DFT results

Task: estimate the PBEsol result for In2Ga2AlP5 (R3m) (-2.4% biaxial strain in the (0001) plane).
Answer: reciprocal of the direction-averaged inverse hole effective mass 0.260 m_e, E_strained − E_unstrained 13.77 meV per atom and average in-plane normal stress (+ tensile, − compressive) -4.197 GPa

Q: What does PBE+rVV10L give for double perovskite LiLa₂RuO₆ (-0.75% biaxial strain in the (010) plane)?
A: The maximum atom-resolved spin moment is 1.909 μB.
As measured, unstrained LiLa2RuO6 (P21/c) has an ordered moment of 2.2 μB (powder, for Ru, neutron diffraction).

Q: What does PBE give for InGa₂Al₃N₆ (P3m1) (-2.4% biaxial strain in the (10-10) plane, other dimensions held)?
A: The lowest ω_opt(Γ) (< 0 if imaginary) is 64.23 cm-1, the relative permittivity εr (electronic contribution, averaged over directions) is 5.402 and the direction-averaged n(0) is 2.324.

Q: What does PET-OMat-S (machine-learned potential) give for MnFeNi (P3m1)?
A: The arithmetic mean of the Voigt and Reuss shear moduli is 102.0 GPa, the Hill-averaged Young's modulus is 232.8 GPa, the single-crystal elastic constant C11 is 267.0 GPa, the single-crystal elastic constant C12 is 41.37 GPa, the single-crystal elastic constant C13 is 6.00 GPa and the single-crystal elastic constant C33 is 332.8 GPa.
Experiment gives MnFeNi (alloy, Fm-3m) a shear modulus of 76.1 GPa (293 K).

Q: What does r2SCAN+D3(BJ) give for La₃Ta₂N₃O₄ (I4̄m2)?
A: The density of states within about 0.4 eV of the Fermi energy is 0.256 states/eV per atom.

Q: What does PBE give for In₃AsSb₂ (P3m1)?
A: The formation energy is -0.2 eV/atom.

Q: What does PBE give for CsBaI3 (Pm-3m)?
A: The me* is 0.39 m_e.

Task: estimate the r²SCAN result for FePt₂ (I4/mmm) (on the lattice of FeNi2).
Answer: net magnetization 1.1 μB per atom

Q: What does LAK give for Ta₂VN₃ (P3̄m1) (at 1.5 GPa)?
A: The density of states within about 0.2 eV of the Fermi energy is 0.557 states/eV per atom.

Q: What does r²SCAN give for MgCdZnO3 (Cm) (+0.5% biaxial strain in the (001) plane)?
A: The E_strained − E_unstrained is 0.268 meV per atom and the average in-plane normal stress (+ tensile, − compressive) is 0.731 GPa.

Q: What does TPSS give for Sr₂CdAlBi₄ (I4̄m2) (-4.5% biaxial strain in the (001) plane, other dimensions held)?
A: The calculated bandgap is 0.0 eV.

Task: estimate the PBEsol result for W₂MoO₉ (Cmmm) (+3.6% biaxial strain in the (001) plane, other dimensions held).
Answer: average in-plane normal stress (+ tensile, − compressive) 14.40 GPa

Task: estimate the GFN1-xTB (tight binding) result for Ga₃PAs₂ (Cm) (-2% uniaxial strain along [010]) (remark: without LO-TO splitting).
Answer: highest optical phonon frequency at Γ 322 cm-1

Q: What does PBE+rVV10L give for delta2-molybdenum mononitride (+0.5% biaxial strain in the (0001) plane)?
A: The mean atomic volume is 10 A^3/atom.
Experiment gives unstrained MoN (P63mc) a volume of 10.01 Å³/atom (diffraction).

Q: What does PBEsol give for Ni₅Cu₃Al₄ (P3m1)?
A: The cell length a is 4.016 Å, the cell length c is 9.924 Å, the volumetric mass density is 7.091 g/cm3, the average nearest-neighbor distance ⟨dNN⟩ is 2.433 Å, the distance from aluminum to the closest atom in its first coordination shell is 2.401 Å and the longest Al bond length in the first coordination shell is 2.949 Å.

Task: estimate the SevenNet-0 (machine-learned potential) result for Li₂CoNiO₄ (P3̄m1).
Answer: lowest ω_opt(Γ) (< 0 if imaginary) -86.89 cm-1

Task: estimate the PBE result for Ge₂SbVO₆ (Amm2).
Answer: me* 1.36 m_e

Q: What does PBEsol give for Na₂GeO₃ (sodium germanate) (Cmc2₁)?
A: The volumetric mass density is 3.314 g/cm3, the average nearest-neighbor distance ⟨dNN⟩ is 1.931 Å, the cell length a is 10.88 Å, the b lattice parameter is 6.251 Å, the cell length c is 4.911 Å and the mean bond length between the Ge site and its 4 nearest neighbours is 1.776 Å.
Measurements on it find a density of 3.31 g/cm³ (orthorhombic) and a = 10.845, b = 6.224, c = 4.918 Å (diffraction, on the paper's own axes).

Task: estimate the r²SCAN result for YRe₂SiC (Cmcm) (+0.5% uniaxial strain along [001]).
Answer: mean atomic volume 16 A^3/atom

Task: estimate the PBEsol result for Cs₃AgO (P6₃/mmc) (-3% biaxial strain in the (10-10) plane, other dimensions held).
Answer: ε(0) 11

Task: estimate the PBEsol result for Au₄C₃ (R3̄m).
Answer: density of states within about 0.2 eV of the Fermi energy 0.431 states/eV per atom

Q: What does PBE give for yavapaiite-type BaMoP₂O₈?
A: The net magnetization is 0.2 μB per atom.

Task: estimate the PBE result for SrRuO₃ (SRO) (Imma).
Answer: cell length a 5.567 Å, b lattice parameter 7.876 Å, cell length c 5.661 Å, volumetric mass density 6.333 g/cm3, average nearest-neighbor distance ⟨dNN⟩ 2.100 Å and distance from ruthenium to the closest atom in its first coordination shell 2.006 Å
In the lab, SrRuO3 (orthorhombic perovskite, Pnma) shows a density of 6518 kg/m³.

Q: What does vdW-DF-cx give for SnSiO4 (C2) (-1.5% biaxial strain in the (100) plane)?
A: The reciprocal of the direction-averaged inverse hole effective mass is 2.146 m_e.

Task: estimate the PBEsol result for Ga5AlP4As2 (P3m1).
Answer: me* 0.22 m_e

Task: estimate the PBE+U result for Mn₃Nb₄O₁₃ (Cm).
Answer: formation energy -2.6 eV/atom

Task: estimate the B3LYP result for MoSSe (P6̄m2) (at 3 GPa).
Answer: calculated bandgap 1.5 eV
In the lab, MoSSe (P3m1) shows a band gap of 1.96 eV (film, 1 layer, 13 K, scanning tunnelling spectroscopy).

Q: What does revPBE give for RhCu (P-6m2) (+2% biaxial strain in the (0001) plane) (remark: doubtful)?
A: The net magnetization is 0.2 μB per atom.

Task: estimate the PBE result for K₂AgVS₄ (Fddd).
Answer: formation energy -1.0 eV/atom

Task: estimate the PET-OMat-S (machine-learned potential) result for MgCuO₂ (P6̄m2) (+2% biaxial strain in the (0001) plane).
Answer: E_strained − E_unstrained 5.392 meV per atom and average in-plane normal stress (+ tensile, − compressive) 3.667 GPa

Q: What does PBE give for HfTiV₂O₈ (P2) (+1.6% biaxial strain in the (001) plane)?
A: The longest V bond length in the first coordination shell is 2.031 Å and the perpendicular strain ε⊥ along the (001) normal is -1.890 %.

Q: What does r²SCAN give for La₂Lu₂N₃F₃ (Pm) (+2% biaxial strain in the (001) plane, other dimensions held) (remark: doubtful)?
A: The reciprocal of the direction-averaged inverse hole effective mass is 1.183 m_e.